First-principles data

When BiK2Rb (#225) is calculated with DFT-PBEsol, the a-axis lattice constant is 8.618 Å. We ran DFT-r2SCAN on Sb(Se) (site 1 of 2) in HgCd2SeTe2 (#156) (1/6 substitution) and found that its a-axis lattice constant is 4.546 Å, its lattice parameter c is 22.42 Å, its mean dopant-site bond length (CN = 4) is 2.766 Å and its ΔV/V (per-atom volumes) is 0.911 %. We ran DFT-r2SCAN on O substituting for S in chalcopyrite AgGaS2 (I-42d) (1 in 16) and found that its a-axis lattice constant is 5.724 Å, its lattice parameter c is 10.21 Å, its mean dopant-site bond length (CN = 4) is 2.179 Å and its ΔV/V (per-atom volumes) is -2.758 %. When P2WO8 (#12) is calculated with r2SCAN+rVV10, the a-axis lattice constant is 15.39 Å, the cell parameter along the b axis is 5.147 Å, the lattice parameter c is 6.901 Å and the conventional-cell β is 102.6 °. As measured, PbCO2Cl (C2/m) has a = 5.941, b = 5.871, c = 9.421 Å (powder X-ray diffraction, on the paper's own axes). We ran DFT-HSE06 on PbCO2Cl (#12) and found that its a-axis lattice constant is 6.043 Å, its cell parameter along the b axis is 5.987 Å and its lattice parameter c is 9.622 Å. We ran DFT-PBEsol on Au12Ba (#12) and found that its a-axis lattice constant is 10.94 Å, its cell parameter along the b axis is 9.399 Å and its lattice parameter c is 5.622 Å. When SrPt4In (F-43m) is calculated with DFT-r2SCAN, the a-axis lattice constant is 7.692 Å. When In(Pd) (site 2 of 4) in Zn2Pd9Hf (#123) (1/36 substitution) is calculated with DFT-r2SCAN, the a-axis lattice constant is 3.932 Å, the lattice parameter c is 11.72 Å, the mean dopant-site bond length (CN = 12) is 2.786 Å and the ΔV/V (per-atom volumes) is 0.699 %. We ran DFT-r2SCAN on Rh5IrW2 (#38) and found that its a-axis lattice constant is 4.353 Å, its cell parameter along the b axis is 5.465 Å, its lattice parameter c is 9.488 Å, its ρ_calc is 15.81 g/cc, its mean nearest-neighbour distance is 2.684 Å and its mean bond length at the W site for 12-fold coordination is 2.712 Å. We ran DFT-r2SCAN on Sn(B) (6-fold site) in α-rhombohedral elemental boron (1/48 substitution) and found that its a-axis lattice constant is 4.983 Å, its lattice parameter c is 12.86 Å, its mean dopant-site bond length (CN = 6) is 2.147 Å and its ΔV/V (per-atom volumes) is 5.362 %. We ran DFT-r2SCAN on S(Se) (site 2 of 2) in CuY8Se7 (#139) (1/14 substitution) and found that its a-axis lattice constant is 8.149 Å, its lattice parameter c is 11.51 Å, its mean dopant-site bond length (CN = 6) is 2.802 Å and its ΔV/V (per-atom volumes) is -0.715 %. We ran DFT-r2SCAN on Pb(Ge) in Cd2GeAs4 (#62) (1/4 substitution) and found that its a-axis lattice constant is 7.319 Å, its cell parameter along the b axis is 7.587 Å, its lattice parameter c is 12.79 Å, its mean dopant-site bond length (CN = 4) is 2.696 Å and its ΔV/V (per-atom volumes) is 2.262 %. When Se(Al) in yttrium monoaluminate perovskite (1/8 substitution) is calculated with DFT-HSE06, the a-axis lattice constant is 5.534 Å, the cell parameter along the b axis is 7.340 Å, the lattice parameter c is 5.200 Å, the mean dopant-site bond length (CN = 6) is 2.109 Å and the ΔV/V (per-atom volumes) is 4.215 %. We ran DFT-r2SCAN on As(Si) (6-fold site) in TaTiSi (#157) (1/9 substitution) and found that its a-axis lattice constant is 6.790 Å, its lattice parameter c is 3.537 Å, its mean dopant-site bond length (CN = 6) is 2.487 Å and its ΔV/V (per-atom volumes) is 0.326 %. We ran DFT-r2SCAN on Al(Ga) in GaMo3Se3 (#176) (1/4 substitution) and found that its a-axis lattice constant is 8.764 Å, its lattice parameter c is 4.498 Å, its mean dopant-site bond length (CN = 12) is 3.407 Å and its ΔV/V (per-atom volumes) is -0.275 %. We ran DFT-r2SCAN on In(Fe) in a sheet of Ga2Fe2S5 (1/8 substitution) (remark: not the ground state) and found that its a-axis lattice constant is 3.663 Å, its z_max − z_min of the atomic positions is 11.90 Å, its mean dopant-site bond length (CN = 7) is 2.680 Å and its per-atom area change ΔA/A0 is 8.339 %.